Computed values

r2SCAN+D3(BJ) gives a sheet of W3MoS8 (Pm) (1 layer) a mean distance to the nearest neighbour of 2.404 Å, a height between the outermost atoms of 3.123 Å, a lattice constant a of 3.172 Å and a lattice constant b of 10.99 Å.

TASK predicts that a sheet of YSiTe3 has an ionization potential of 6.07 eV.

PBEsol predicts that Mn-site Ni in H2MnPCO6 (C2/m) (on 1 of 4 sublattice sites) has a theoretical gap between filled and empty levels of 0.382 eV.

SevenNet-l3i5 (machine-learned potential) predicts that the (11-20) KRhF6 surface (R-3) (thickness t = 11.2 Å) has a surface energy of 0.09 J/m².

PBEsol gives a neutral S monovacancy (next to 2 Al and 1 Ga) in a sheet of GaAlS3 (20 atoms per supercell) (remark: doubtful) an electron affinity of 4.26 eV.

rMS-RPBEl predicts that the (010) surface of RbGaP (C2/m) (7.9 Å film) has an ionization potential of 2.14 eV.

r2SCAN gives the (100) Ir2Pt surface (I4/mmm) (thickness t = 8.2 Å) a mean distance to the nearest neighbour of 2.608 Å, a distance between the film's outermost nuclei of 6.616 Å and a shortest distance between two atoms of 2.546 Å.

MACE-MPA-0 (machine-learned potential) predicts that a neutral V vacancy in V2Pd (Fd-3m) (24-atom cell, Pd-rich) has a defect formation energy of 0.58 eV.

MACE-MPA-0 (machine-learned potential) gives CsNa2TaSe2S2 (Fmm2) a transverse speed of sound in a polycrystal of 1.451 km/s and an elastic Debye temperature of 150.9 K.

r2SCAN gives Al-site Re (4-fold site) in theta-Al2O3 (on 1 of 12 sublattice sites) a theoretical gap between filled and empty levels of 1.792 eV.

LDA predicts that the (110) SrCuGe surface (I41md) (thickness t = 12.1 Å) (remark: doubtful: it includes the strain energy of another functional's geometry) has a surface energy of 0.96 J/m².

PBEsol gives Sc2Ge2Se5 (Cm) a lowest optical phonon at the zone centre (negative if imaginary) of 55.59 cm⁻¹.

r2SCAN predicts that a neutral Cl interstitial in Li2AgMnCl6 (P1) (30-atom cell) has a net spin moment of the cell of 11 μB and a largest spin moment on one atom of 3.781 μB.

PBEsol predicts that the (001) TlZnCl3 surface (C2/m) (thickness t = 9.7 Å) has an ionization potential of 6.96 eV.

LDA gives Sb-site Bi in Mn2AsSb (P-6m2) (25% Bi substitution) a density of states within about 0.4 eV of the Fermi level of 0.864 states/eV per atom, a spin polarisation near the Fermi level of -31.97 %, a net spin moment of the cell of 20.74 μB and a largest spin moment on one atom of 2.590 μB.

r2SCAN gives the (110) Pd7Al3 surface (C2/m) (thickness t = 7.7 Å) a work function of 4.52 eV.

r2SCAN+SOC gives the (110) SrZrPd2 surface (P4/mmm) (thickness t = 7.2 Å) (remark: doubtful: it includes the strain energy of another functional's geometry) a surface energy of 0.90 J/m².

PET-OMAD-S (machine-learned potential) gives a neutral N interstitial in hcp Hf (P63/mmc) (36-atom cell, from the pure elements) a defect formation energy of -4.06 eV.

r2SCAN gives Sn-site In in U2Fe2Sn (P4/mbm) (16.7% In substitution) (remark: doubtful: the average over energy may be far from the value at the Fermi level itself, and can even change the other way) a density of states within about 0.4 eV of the Fermi level of 1.158 states/eV per atom.

r2SCAN gives P-site Te in NaCl-type YP (on 1 of 16 sublattice sites) a density of states within about 0.4 eV of the Fermi level of 0.112 states/eV per atom.

r2SCAN predicts that Sc substituting for Pt in half-Heusler TiPtGe (F-43m) (1 in 8) has a lattice constant a of 6.017 Å, a mean distance from the doped site to its 8 nearest neighbours of 2.702 Å and a change in volume per atom of 3.416 %.

HSE06 predicts that Mg-site W in MgCu2SiS4 (Pmn21) (on 1 of 4 sublattice sites) has a theoretical widest gap near the Fermi level of 1.109 eV, a theoretical gap between filled and empty levels of 1.109 eV, a net spin moment of the cell of 2 μB and a largest spin moment on one atom of 1.043 μB. In experiments on undoped MgCu2SiS4 (Pmn21), the band gap is 3.2 eV (powder, UV/Vis/NIR diffuse reflectance).

PBEsol gives HfZr5N5 (C2/m) a lowest optical phonon at the zone centre (negative if imaginary) of 146.1 cm⁻¹.

r2SCAN+SOC gives Pt4MgGa5 (Cm) a density of states within about 0.4 eV of the Fermi level of 0.250 states/eV per atom.